DFT results

Cd2S3SeZn2 in P3m1, trigonal by PW91 -> calculated widest DOS gap near the Fermi level EF 0.812 eV, calculated HOMO-LUMO energy gap ΔEHL 0.812 eV
Mo, (110)-cut slab, thickness ≈ 9 Å by r²SCAN -> work function 4.65 eV
ordered Zr0.5Ti0.5Se2 in P2/m, monoclinic, free-standing 2D crystal, 4-layer by PBE+D3(BJ) -> energy of cleavage 0.55 J m-2
ordered WSe0.25Te1.75 in Cm, monoclinic, Sb_Te center (site 4 of 7), with 7.14% antimony by rVV10 (remark: doubtful) -> calculated widest DOS gap near the Fermi level EF 0.405 eV
MnSe5Zn4(11-20) slab in R3m, rhombohedral, 8.2 Å thick layer by PBE -> CBM depth below vacuum 4.30 eV
HfO8Ti2Zr in Imm2, orthorhombic by PBEsol -> volume per atom 11.4 A^3/atom
ordered Sc0.75In0.25N in P4/mmm, tetragonal, C_N center (next to 6 Sc), 1 out of 16 by PBE (remark: doubtful) -> net spin magnetization integrated over the cell 0.480 Bohr magnetons, largest on-site spin moment 0.088 Bohr magnetons
Mo5Ta in P4/mmm, tetragonal by PW91 -> volume per atom 16.2 A^3/atom
AlTaCSi in R3m, Ga substituting for Si, 1 in 7 by revTPSS -> DOS near EF (about ±0.4 eV) 0.277 states/eV per atom
BaHfO6SrTi in Pmmm, orthorhombic by LAK -> calculated VBM–CBM gap 2.96 eV
O2Zr(100) slab in P4_2/nmc, tetragonal, 3.6 Å thick layer by HSE06@PBE -> CBM depth below vacuum 1.99 eV; vs experimental value: O2Zr (phase not stated): electron affinity = 2.5 eV
CSi3 in P-4m2, tetragonal, P_Si center (next to 4 Si), doped at 1 in 24, biaxially strained by +1.2% in the (001) plane by PBEsol -> cell parameter a 3.454 Å, unit cell dimension c 4.924 Å, doped-site bond distance d_avg, averaged over the 4 nearest neighbours 2.264 Å, change in cell volume per atom -0.763 %
FeNiB2 in Pmn21 by PET-OMAD-S (machine-learned potential) -> volume per atom 7.7 A^3/atom
ordered MoS1.5Se0.5, P_S center (site 2 of 3) in a sheet, with 5.56% phosphorus by r²SCAN (remark: doubtful) -> work function 5.70 eV
Ge3Si2Sn(010) slab in Imm2, orthorhombic, d_slab = 6.1 Å, hydrogen termination by LAK -> valence band maximum below the vacuum level 4.38 eV
Hf5CP2N2 in Cm by LAK (remark: doubtful: it includes the strain energy of another functional's geometry) -> mixing enthalpy with respect to I4/m Hf5CN4 and I4/m Hf5CP4 199.8 meV per atom
AuAg in R-3m, (10-11) surface, 7.5 Å film by PBEsol -> work function 4.77 eV
Ni2PdPtSi2 in P3m1, trigonal by LDA -> cell parameter a 3.853 Å, unit cell dimension c 5.970 Å, ρ 10.28 g/cc, average nearest-neighbor distance 2.301 Å, shortest interatomic distance 2.194 Å
beta-Ga2O3(100) slab in C2/m, monoclinic, 12.1 Å thick layer by PBE0@PBE -> CBM depth below vacuum 4.33 eV; vs experimental value: electron affinity = 4 eV (single crystal, (100) face, photoemission spectroscopy)
D019 InSc3, Pb_In center, with 16.7% lead by PBE (remark: doubtful) -> DOS near EF (about ±0.4 eV) 1.431 states/eV per atom
CoNi2Si6(10-10) slab in P-3m1, trigonal, 13.1 Å thick layer by r²SCAN -> DOS near EF (about ±0.2 eV) 0.263 states/eV per atom
Sb2STe2 in R3m, Cl substituting for S, 1 in 7 by optB88-vdW -> energy of substitution -0.61 eV
HfTiO4 in P21212 by HSE06 -> calculated widest DOS gap near the Fermi level EF 4.320 eV, calculated HOMO-LUMO energy gap ΔEHL 4.320 eV; vs experimental value: HfTiO4 (orthorhombic, Pbcn): optical gap = 3.42 eV (film, as deposited, indirect allowed transition, XPS Hf:Ti 0.48:0.52, optical absorption)
MoSiC2 in P63mc, neutral C-on-Si antisite, 32-atom cell, from the pure elements by r²SCAN (remark: doubtful: it includes the strain energy of another functional's geometry) -> E_f 4.04 eV